In experiments on NaZnPO4 (P21/c), the volume is 12.75 Å³/atom (diffraction). r²SCAN+rVV10 gives NaZnPO4 (space group P21/c) a V/N of 13.4 Å3/atom.

a calculation of effective masses (r²SCAN on HSE06's structure, without spin-orbit coupling) gives Ca2InPN4 (space group Pmn21) a m*_DOS,e of 0.31 m_e, a m*_DOS,h of 4.44 m_e, an average hole effective mass of 2.79 m_e, a minimum energy separation to the next conduction band for states near the CBM of 1.27 eV, a lightest principal electron mass of 0.19 m_e and a largest principal value of the conduction-band effective mass tensor of 0.43 m_e.